First-principles data

zircon-type lutetium orthophosphate
functional: DFT-r2SCAN
theoretical band gap: 6.81 eV
observed: optical gap = 8.6 eV (host exciton creation energy)

Ca2AuN (Fm-3m), at 5 GPa
functional: AM05
theoretical band gap: 0.23 eV

PbZrO3 (P4mm)
functional: PET-MAD-S 1.6 (machine-learned potential)
remark: without LO-TO splitting
top optical phonon: 554 cm⁻¹

FeSi-type RuSi (P213), +1.5% uniaxial strain along [111]
functional: HSE06@PBE
remark: doubtful: the step to a band edge, which was taken from another method's bands, may not hold here
theoretical band gap: 0.32 eV
observed: unstrained RuSi (P213): band gap = 0.26 eV (electrical transport)

AuB3Sb3 (#6)
functional: PET-MAD-S 1.6 (machine-learned potential)
energy of formation: 0.61 eV per atom

GeSi2N4 (#6), pressurized to 15 GPa
functional: DFT-PBEsol
lattice constant a: 7.567 Å
lattice constant b: 2.925 Å
lattice constant c: 7.662 Å
density: 4.165 g/cm³
mean distance to the nearest neighbour: 1.730 Å
shortest distance from N to its first shell of neighbours: 1.702 Å

α-quartz silicon dioxide, ε_biax = +1.6% in the (0001) plane, all other strains zero
functional: DFT-PBE
remark: without LO-TO splitting
top optical phonon: 1143 cm⁻¹
observed: unstrained SiO2 (P3221): highest zone-centre phonon = 1157 cm⁻¹ (1.5 K, infrared reflectivity fit)

PtFe3 (P4/mmm)
functional: DFT-PBEsol
remark: without LO-TO splitting
top optical phonon: 278 cm⁻¹